We ran PBE+D3(BJ) on Li2Ga2Se3Te (space group P3m1) and found that its ΔHf is -0.48 eV per atom. When Al2Li (space group Fm-3m) is calculated with MS2, the ΔHf is 0.21 eV per atom. When HfNi4Sn (space group F-43m) (+2% biaxial strain in the (001) plane) is calculated with r2SCAN, the crystallographic density Dx is 10.86 g/cc, the mean NN distance is 2.539 Å, the d_min(Hf–first shell) is 2.801 Å, the largest Hf–ligand distance in the first coordination shell is 2.980 Å and the strain component in the direction normal to (001) is -2.083 %. When AlGaInSb3 (space group P3m1) is calculated with PBEsol (remark: doubtful), the polycrystalline shear modulus in the Voigt-Reuss-Hill approximation is 23.00 GPa, the Hill-averaged Young's modulus is 59.60 GPa, the C11 is 80.20 GPa, the C12 is 38.20 GPa, the C13 is 26.47 GPa and the C33 is 95.40 GPa. When tetragonal WSi2 (-2% equibiaxial strain in (001)) is calculated with PBE, the strain component in the direction normal to (001) is 0.771 %. When cubic NbBaO3 is calculated with LDA (remark: doubtful), the N(E) within ~0.2 eV of EF is 0.243 states/eV per atom. When Rb2PbPBr (space group Cmmm) is calculated with r2SCAN, the average volume per atom is 39.0 Å3/atom. When SbScO3 (space group P4mm) is calculated with rev-vdW-DF2, the ΔHf is -2.42 eV per atom. When SnTiS4 (space group P-3m1) (+1.6% equibiaxial strain in (0001)) is calculated with LDA, the E_strain is 5.402 meV/atom and the mean in-plane stress σ∥ (positive = tensile) is 2.710 GPa. When In2GeSiO7 (space group Cm) (+3% equibiaxial strain in (001)) is calculated with PBEsol (remark: doubtful), the hole conductivity effective mass (directional harmonic mean) is 7.173 m_e. We ran PET-MAD-S 1.6 (machine-learned potential) on rock-salt TiN (space group Fm-3m) and found that its average volume per atom is 9.5 Å3/atom. When it is measured, the volume is 9.49 Å³/atom (diffraction). We ran HSE06@PBE on AgCl (space group F-43m) and found that its computed lowest direct band-gap energy E_dir is 2.734 eV. In experiments on AgCl (Fm-3m), the smallest direct gap is 5.1 eV (roughly, at an unstated temperature, from the absorption edge). We ran PBEsol on ordered Cd0.2Zn0.8S (space group R3m) and found that its average volume per atom is 20.3 Å3/atom. When Al2Ga3ScAs6 (space group P3m1) is calculated with r2SCAN (remark: doubtful: it includes the strain energy of another functional's geometry), the ΔHf is -0.59 eV per atom. When Al3As2Sb (space group P3m1) (cell parameters taken from Al3P2Sb) is calculated with PBEsol, the mean NN distance is 2.435 Å and the average nearest-neighbor distance at the 4-coordinate As site is 2.430 Å. We ran PBE+D3(BJ) on Zr2Pd3AlCl2 (space group I-4m2) (at 1 GPa) and found that its average volume per atom is 19.5 Å3/atom. We ran PBE on NiPtCo (space group Imm2) (+1% equibiaxial strain in (001)) and found that its N(E) within ~0.2 eV of EF is 0.986 states/eV per atom, its mean carrier speed at the Fermi energy is 3.164 10⁵ m/s, its DOS spin polarization near EF is -64.79 %, its largest on-site spin moment is 1.982 μB, its E_strain is 2.348 meV/atom and its mean in-plane stress σ∥ (positive = tensile) is 3.538 GPa. When ordered SnS1.5Se0.5 (space group P3m1) (+2% equibiaxial strain in (0001)) is calculated with PBE+D3(BJ), the computed lowest direct band-gap energy E_dir is 0.799 eV. We ran PBEsol on a nanosheet of VHfSe4 (+1% uniaxial strain along the shortest lattice vector) and found that its N(E) within ~0.2 eV of EF is 0.475 states/eV per atom, its DOS spin polarization near EF is 76.37 %, its largest on-site spin moment is 1.139 μB, its E_strain is 0.696 meV/atom and its uniaxial stress as force per unit width (positive for tension) is 0.644 N/m. We ran AM05 on hexagonal GaN and found that its average volume per atom is 11.4 Å3/atom. Experiment gives it a volume of 11.52 Å³/atom (diffraction). We ran PBEsol on wurtzite InN (space group P63mc) (at 3 GPa) and found that its incompressibility is 138 GPa. When InN (P63mc) at ambient pressure is measured, the bulk modulus is 126 GPa (powder). When RhPtGa2 (space group P4/mmm) is calculated with PBE (remark: doubtful: it includes the strain energy of another functional's geometry), the ΔHf is -0.56 eV per atom. When Hf3SiO8 (space group Immm) (uniaxial strain ε = -0.8% along [010]) is calculated with SevenNet-0 (machine-learned potential), the E_strain is 0.893 meV/atom and the σ (uniaxial, tension positive) is -3.127 GPa. When In4NAs3 (space group Amm2) is calculated with r2SCAN, the computed bandgap energy is 0.00 eV. We ran MACE-MPA-0 (machine-learned potential) on AgNaClBr (space group R3m) (+1% equibiaxial strain in (0001)) (remark: without LO-TO splitting) and found that its highest-frequency Γ mode without LO–TO splitting is 150 cm-1. When CuO (space group P4_2/mmc) (-1.5% equibiaxial strain in (001)) is calculated with PBE, the average volume per atom is 11.0 Å3/atom. Experiment gives unstrained CuO (C2/c) a volume of 10.13 Å³/atom (diffraction). When Hf3Zr2N5 (space group R-3m) is calculated with SevenNet-0 (machine-learned potential), the average volume per atom is 11.9 Å3/atom. When Ru2LaNaO6 (space group P4/mmm) is calculated with SevenNet-l3i5 (machine-learned potential), the polycrystalline shear modulus in the Voigt-Reuss-Hill approximation is 45.36 GPa, the Hill-averaged Young's modulus is 124.9 GPa, the C11 is 270.4 GPa, the C12 is 93.72 GPa, the C13 is 135.7 GPa and the C33 is 248.0 GPa. We ran PET-MAD-S 1.6 (machine-learned potential) on GeSi2O6 (space group C222) (-0.8% biaxial strain in the (001) plane) and found that its E_strain is 0.711 meV/atom and its mean in-plane stress σ∥ (positive = tensile) is -0.978 GPa. When AuAg3Sn4 (space group P2/m) is calculated with PBEsol, the crystallographic density Dx is 9.250 g/cc, the mean NN distance is 2.800 Å, the a is 5.529 Å, the length of lattice vector b is 4.375 Å, the lattice parameter c is 7.388 Å and the interaxial angle β in the conventional cell is 90.05 deg. We ran PBEsol on VFeSr2O6 (space group P4/mmm) (pressurized to 4 GPa) and found that its N(E) within ~0.2 eV of EF is 0.263 states/eV per atom, its DOS spin polarization near EF is -33.05 % and its largest on-site spin moment is 2.566 μB. We ran PBEsol on cubic Laves phase PbAu2 and found that its average volume per atom is 21.0 Å3/atom. Measurements on PbAu2 (Fd-3m) find a volume of 20.75 Å³/atom (diffraction).